First-principles data

DFT-PBE run on Ba6SiGeO10 (I-42m, No. 121) (remark: doubtful: it includes the strain energy of another functional's geometry) finished: formation energy = -2.64 eV per atom
DFT-r2SCAN run on HfTiNb2C2N2 (P3m1, No. 156), uniaxial strain ∥ [11-20]: +1% finished: volume = 11.0 Å³ per atom
DFT-PBE run on Al5InWO12 (P1, No. 1), -0.5% equibiaxial strain in (001) finished: longest distance from Al to its first shell of neighbours = 2.152 Å, strain normal to the (001) plane = 0.682 %
DFT-r2SCAN run on FeTaS4 (P-6m2, No. 187) finished: density of states within about 0.2 eV of the Fermi level = 0.574 states/eV per atom, spin polarisation near the Fermi level = 3.87 %, largest spin moment on one atom = 2.080 μB
DFT (LDA) run on Pt2Cu (I4/mcm, No. 140) finished: density of states within about 0.2 eV of the Fermi level = 1.050 states/eV per atom
DFT-PBEsol run on PtS2, isolated sheet finished: ionization energy = 6.35 eV
WC run on Cd2InSbO2 (I4/mmm, No. 139), external pressure of 7.5 GPa finished: density of states within about 0.2 eV of the Fermi level = 0.110 states/eV per atom
DFT-HSE06 run on WZ InP finished: calculated band gap = 1.32 eV; vs observed: InP (P63mc): band gap 1.42 eV (nanostructure, 300 K, photoluminescence)
DFT-PBEsol run on Ba2BiTaO6 (C2/m), -0.5% biaxial strain in the (100) plane finished: calculated band gap = 2.37 eV; vs observed: Ba2BiTaO6 (R-3): band gap 3.2 eV (film, 40 nm, optical absorption)
DFT-PBE run on Sr2HfTiO6 (P4/mmm, No. 123), external pressure of 5 GPa finished: lattice constant a = 4.026 Å, lattice constant c = 7.979 Å, density = 6.390 g/cm³, mean distance to the nearest neighbour = 2.133 Å, shortest distance from Hf to its first shell of neighbours = 2.013 Å, longest distance from Hf to its first shell of neighbours = 2.077 Å
DFT-PBEsol run on BaPbHfZrO6 (Pmmm, No. 47), -1.5% equibiaxial strain in (001) finished: calculated smallest direct gap = 3.685 eV
DFT-PBE run on TaNb2N3 (Cm, No. 8) finished: density = 10.34 g/cm³, mean distance to the nearest neighbour = 2.223 Å, lattice constant a = 10.72 Å, lattice constant b = 2.914 Å, lattice constant c = 8.735 Å, β of the conventional cell = 105.8 °
DFT-PBEsol run on NaLiMn4S8 (F-43m), +1% biaxial strain in the (110) plane, other dimensions held finished: magnetic moment = 0.72 μB per atom
GFN1-xTB (tight binding) run on MgCdGa4O8 (F-43m, No. 216), uniaxial strain ∥ [110]: +1% finished: energy relative to the unstrained cell = 0.304 meV/atom, uniaxial stress, positive in tension = 0.849 GPa
PET-OMAD-S (machine-learned potential) run on Ga4PAs3 (Fmm2) finished: energy relative to the Pmm2 order = -1.048 meV/atom
SevenNet-l3i5 (machine-learned potential) run on CrSeO4 (C2/c, No. 15) finished: bulk modulus = 14 GPa
rigid-ion Morse (force field) run on Mg2Co3O5 (I-4m2, No. 119) (remark: without LO-TO splitting) finished: highest zone-center phonon = 661 cm⁻¹
MS2 run on Ru2B3 (P6_3/mmc, No. 194) finished: density of states within about 0.2 eV of the Fermi level = 0.188 states/eV per atom
DFT (LDA) run on Co3N4 (Fd-3m, No. 227) finished: formation energy = -0.22 eV per atom
PBE0@PBE run on α-Si3N4 (P31c, No. 159), +0.8% equibiaxial strain in (0001) finished: calculated smallest direct gap = 6.771 eV; vs observed: unstrained Si3N4 (P31c): optical gap 5.6 eV (powder, diffuse reflectance edge)
DFT-r2SCAN run on BaCd2PAs (P4mm, No. 99) finished: hole mass (harmonic mean over directions) = 0.385 m_e
DFT-PBE run on Al2PAs (R3m, No. 160), uniaxial strain ∥ [11-20]: +1.5% finished: energy relative to the unstrained cell = 1.700 meV/atom, uniaxial stress, positive in tension = 1.659 GPa
PBE+U run on RbK5Mn2O7 (Pc, No. 7) finished: largest spin moment on one atom = 3.190 μB
DFT-PBE run on macedonite (PbTiO3), +1.6% [110] uniaxial strain, lateral dimensions fixed (remark: doubtful) finished: electron effective mass = 0.85 electron masses
MACE-MPA-0 (machine-learned potential) run on HfWO4 (P4/mmm) finished: volume = 10.8 Å³ per atom
DFT (LDA) run on RbGaO2 (Fd-3m, No. 227), external pressure of 5 GPa finished: calculated band gap = 2.82 eV
DFT (LDA) run on VWO5 (I4mm) finished: density of states within about 0.2 eV of the Fermi level = 0.296 states/eV per atom
PBE+D3(BJ) run on InGa3Se4 (Cm, No. 8), uniaxial strain ∥ [100]: +1.5% finished: volume = 26.0 Å³ per atom
PET-OMat-S (machine-learned potential) run on Co2Cu3 (R-3m) finished: volume = 11.4 Å³ per atom
DFT-PBE run on Ge2Sb2SeTe4 (Cm, No. 8) (remark: doubtful: the gap is so narrow that the bands may be inverted) finished: hole mass (harmonic mean over directions) = 0.152 m_e
HSE06@PBE run on SiGeSeS3 (P1) finished: calculated band gap = 2.93 eV
WC run on LiNbS3 (R-3, No. 148) finished: hole mass (harmonic mean over directions) = 0.796 m_e